DFT results

When Ba5(BO3)3F (Pnma) is calculated with vdW-DF-cx, the calculated min. direct gap is 4.28 eV. In the lab, it shows an optical gap of 5.42 eV (orthorhombic, Sr5(BO3)3F type, single crystal, 80 K, optical absorption).
When hematite (iron sesquioxide) is calculated with PBE0 (remark: in its own antiferromagnetic order), the net spin moment is 0.00 μB per atom. In experiments on it, the saturation moment per atom is 0.002 μB (α (hematite), in a saturating field, along perpendicular to [111], weak ferromagnetic moment of canted antiferromagnet).
We ran BLYP on cubic europium hexaboride (Pm-3m) and found that its spin magnetic moment μS on the europium atom is 6.70 Bohr magnetons.
When RbAuI3 (C2/m) is calculated with revPBE+D3, the calculated band gap Eg is 0.31 eV. When RbAuI3 (C2/m) is measured, the band gap is 1.11 eV (distorted double perovskite, monoclinic, powder absorption spectroscopy).
We ran r2SCAN on clathrate-I Ba₄Au₃Ge₂₀ and found that its unit-cell parameter a is 10.843 Å. Experimentally, Ba4Au3Ge20 (Pm-3n) has a = 10.797 Å (clathrate type I, 298 K).
We ran PBE on C14 Laves phase NbFe₂ (P6₃/mmc) and found that its spin magnetic moment μS on the niobium atom is 0.13 Bohr magnetons and its spin magnetic moment μS on the iron atom is 1.59 Bohr magnetons.
We ran BLYP on trigonal trimagnesium dibismuthide and found that its unit-cell parameter a is 4.769 Å and its unit-cell parameter c is 7.622 Å. As measured, it has a = 4.67, c = 7.4 Å (anti-La2O3 type (D5_2)).
When hexagonal GdAgGe (P-62m) is calculated with vdW-DF-cx, the unit-cell parameter a is 7.115 Å and the unit-cell parameter c is 4.209 Å. Experiment gives GdAgGe (P-62m) a = 7.165, c = 4.234 Å (diffraction).
When marcasite-type chromium diantimonide is calculated with RPBE, the spin magnetic moment μS on the chromium atom is 2.77 Bohr magnetons. Experiment gives it an ordered moment of 1.94 μB (marcasite/loellingite type, for Cr, 4 K, neutron diffraction).
When C15 NbCo2 (Fd-3m) is calculated with RPBE, the unit-cell parameter a is 6.777 Å. In experiments on NbCo2 (Fd-3m), a = 6.74 Å (Cu2Mg type (C15)).
We ran RPBE on spinel-type potassium mercuricyanide and found that its bulk modulus B0 is 13 GPa.
When Rh2FeSn (I4/mmm) is calculated with rev-vdW-DF2, the enthalpy of formation is -0.27 eV per atom.
We ran r2SCANh on SrGa2S4 (Fddd) and found that its optical dielectric constant is 4.66.
We ran HSE06 on L12 scandium trialuminide and found that its aggregate shear modulus is 77.3 GPa, its isotropic modulus of elasticity E is 181 GPa, its orientation-averaged Poisson's ratio is 0.172, its elastic stiffness coefficient c11 is 196 GPa, its elastic stiffness coefficient c12 is 40.0 GPa and its elastic stiffness coefficient c13 is 40.0 GPa. When it is measured, the shear modulus is 68.4 GPa (polycrystal, ultrasonic pulse echo), the Young's modulus is 166 GPa (L1_2, 298 K) and the Poisson's ratio is 0.201.
When α-lanthanum metal is calculated with r2SCAN+D4, the net spin moment is 0.00 μB per atom.
We ran BEEF-vdW, with its ensemble's spread on ScCu2 (I4/mmm) and found that its enthalpy of formation is -0.27 eV per atom.
When rock-salt europium monosulfide (Fm-3m) is calculated with revPBE (remark: the same as without the splitting, since it is a metal in revPBE), the ω_max(Γ) with LO-TO splitting is 180 cm^-1. When it is measured, the zone-centre LO phonon is 278 cm⁻¹ (cubic, 2 K, IR measurement).
When TiBe12 (I4/mmm) is calculated with rVV10, the elastic stiffness coefficient c33 is 312 GPa, the elastic stiffness coefficient c44 is 129 GPa and the elastic stiffness coefficient c66 is 119 GPa.
We ran r2SCANh on Gd(NO3)(OH)2 (P21) (on the r2SCAN+rVV10 structure) and found that its calculated band gap Eg is 5.15 eV.
We ran MS2 on hexagonal diiron phosphide (P-62m) and found that its enthalpy of formation is -0.41 eV per atom. Experimentally, it has a formation enthalpy of -160.3 kJ/mol, or -0.5538 eV/atom (298 K, relative to white phosphorus).
We ran LAK on malayaite (CaSnSiO₅) and found that its average volume per atom is 12.4 Å3/atom. Experimentally, it has a volume of 12.13 Å³/atom (300 K, diffraction).
When cubic Laves phase HfZn₂ is calculated with rVV10, the P-wave velocity is 4.29 km s⁻¹, the transverse speed of sound is 2.37 km s⁻¹ and the characteristic Debye temperature Θ is 307 K. Measurements on HfZn2 (Fd-3m) find a Debye temperature of 289 K (cubic Laves, MgCu2 type, calorimetric, low-temperature heat capacity).
When orthorhombic copper(I) tetrathiophosphate (Pmn2₁) is calculated with r2SCAN0, the average volume per atom is 17.4 Å3/atom. Experimentally, Cu3PS4 (Pmn21) has a volume of 17.52 Å³/atom (diffraction).
We ran r2SCAN+D3, with PBEsol+U's ε∞ on 6H-B Ba₃NiSb₂O₉ and found that its static dielectric constant κ is 17.8. When Ba3NiSb2O9 (P63/mmc) is measured, the static permittivity is 14 (ceramic, at 7.8 GHz).
We ran BLYP on orthorhombic iridium monosilicide and found that its enthalpy of formation is -0.55 eV per atom. As measured, it has a formation enthalpy of -129 kJ/mol, or -0.667 eV per atom.
When fergusonite lanthanum orthoniobate is calculated with PBE+D3, the static dielectric constant κ is 25.1. Measurements on it find a static permittivity of 19.3 (ceramic, at microwave frequency).
When tetragonal mercury indium selenide (I-4) is calculated with PBE+D3, the unit-cell parameter a is 5.862 Å and the unit-cell parameter c is 11.586 Å. In experiments on HgIn2Se4 (I-4), a = 5.764, c = 11.8 Å (defect chalcopyrite, 298 K).
When BaSO4 (Pnma) is calculated with r2SCAN+D4, the enthalpy of formation is -2.50 eV per atom. Experiment gives it a formation enthalpy of -2.5448 eV/atom (298 K).
When thiospinel CuV₂S₄ is calculated with AM05, the spin magnetic moment μS on the copper atom is 0.00 Bohr magnetons and the spin magnetic moment μS on the vanadium atom is 0.86 Bohr magnetons.
When zinc-blende beryllium monosulfide is calculated with revTPSS, the enthalpy of formation is -1.10 eV per atom. When it is measured, the formation enthalpy is -55.8 kcal/mol (298 K).
When double perovskite lanthanum magnesium titanate is calculated with B3LYP (remark: of the electrons alone, at long wavelengths), the refractive index n is 2.11 and the birefringence is 0.0291.
When trigonal Cs₃Bi₂I₆Cl₃ (P-3m1) is calculated with HSE06, the calculated band gap Eg is 2.86 eV. In the lab, it shows a band gap of 2.07 eV.